| compound | symmetry | case | theory | remark | result | expt. |
|---|---|---|---|---|---|---|
| InSe | - | sheet | HSE06@PBE | - | conduction band minimum below the vacuum level 4.01 eV | - |
| TiNbGe2Si2 | C2, No. 5 | [100] axis strained uniaxially by +0.5% | DFT (PBEsol) | - | calculated VBM–CBM gap 0.00 eV | - |
| NiAs-type ZrTe | - | - | LAK | - | near-Fermi-level density of states (DOS, window half-width ≈ 0.2 eV) 0.403 states/eV per atom | - |
| NbCo2NiSi2 | Pmn21, No. 31 | - | RPBE | doubtful: it includes the strain energy of another functional's geometry | ΔEf -0.49 eV atom⁻¹ | - |
| Sc2InGaO6 | R3, No. 146 | [1-100] axis strained uniaxially by +3% | r2SCAN+D3(BJ) | - | calculated VBM–CBM gap 3.91 eV | - |
| Sn9Si7 | Cm, No. 8 | ε_biax = +1.2% in the (001) plane | DFT-LDA | doubtful: the gap is so narrow that the bands may be crossed or inverted | calculated minimum vertical band gap 0.062 eV | - |
| CoNiSbI | P3m1, No. 156 | - | rSCAN | - | near-Fermi-level density of states (DOS, window half-width ≈ 0.2 eV) 0.649 states/eV per atom; Fermi-surface average of vF 2.687 10⁵ m/s; spin polarization near EF -26.87 %; maximum atom-resolved spin moment 1.902 μB | - |
| HfTa2NbC4 | R3m, No. 160 | - | r2SCAN+rVV10 | doubtful: it includes the strain energy of another functional's geometry | ΔEf -0.84 eV atom⁻¹ | - |
| GeSi4C7 | P-6, No. 174 | shear strain of +2.25% between the [11-20] and [1-100] directions | PBE+D3 | - | calculated VBM–CBM gap 0.25 eV | - |
| Mg3ZnO4 | Cmmm, No. 65 | [010] axis strained uniaxially by -1.6% | WC | doubtful | directionally averaged hole effective mass (harmonic mean) 1.520 m0 | - |
| Na2S | P63/mmc | at 4 GPa | WC | - | calculated VBM–CBM gap 1.95 eV | - |
| Na4GeCS6 | Cm, No. 8 | - | HSE06@PBE | - | calculated minimum vertical band gap 2.439 eV | - |
| Sn | Fm-3m, No. 225 | - | PET-OMat-S (machine-learned potential) | - | B0 47 GPa | Sn (β, I41/amd): bulk modulus 58 GPa |
| W6Ag | Fmmm, No. 69 | ε_biax = -1.6% in the (100) plane | DFT (PBEsol) | - | longest Ag bond length in the first coordination shell 3.205 Å; (100) out-of-plane strain 1.596 % | - |
| Ba4SrV5O15 | P1 | - | DFT (r2SCAN) | - | magnetic moment 0.12 μ_B/atom | - |
| PbI2 | - | 2D slab | DFT (PBEsol) | - | a 4.538 Å; average distance from each atom to its closest neighbor 3.214 Å; thickness excluding van der Waals radii 3.724 Å | - |
| LaYAl2O6 | R32, No. 155 | - | PBE0@PBE | - | calculated VBM–CBM gap 7.40 eV | - |
| Fe2Co4ZnSi | R-3m, No. 166 | - | DFT (PBE) | doubtful: it includes the strain energy of another functional's geometry | ΔEf -0.24 eV atom⁻¹ | - |
| TaSi7C8 | R3m | - | PET-MAD-S 1.6 (machine-learned potential) | without LO-TO splitting | highest-frequency Γ mode without LO–TO splitting 892 cm-1 | - |
| NiAs-type VS | P63/mmc | - | DFT-LDA | - | ΔEf -1.17 eV atom⁻¹ | formation enthalpy -188 kJ/mol (B8, 298 K) |
| WMoS2Se2 | P-6m2, No. 187 | ε_biax = +3% in the (0001) plane | DFT (PBEsol) | doubtful: the gap is so narrow that the bands may be crossed or inverted | calculated VBM–CBM gap 0.04 eV | WMoS2Se2 (alloy, P63/mmc): optical gap 1.74 eV (nanostructure, UV-Vis absorbance) |
| GeSnS3Se | P3m1, No. 156 | ε_biax = -1.5% in the (0001) plane | r2SCAN+D3(BJ) | - | volume 21.6 Å3/atom | - |
| Sn3GeSi2N8 | Pm, No. 6 | [010] axis strained uniaxially by +0.75% | optB88-vdW | - | calculated VBM–CBM gap 1.09 eV | - |
| SrTiO3 | Cmcm, No. 63 | at the lattice parameters of SrHfO3 | DFT (PBE) | - | Voigt–Reuss–Hill shear modulus 71.25 GPa; modulus of elasticity (Hill average) 168.2 GPa | unstrained SrTiO3 (Pm-3m): shear modulus 115 GPa, Young's modulus 267 GPa |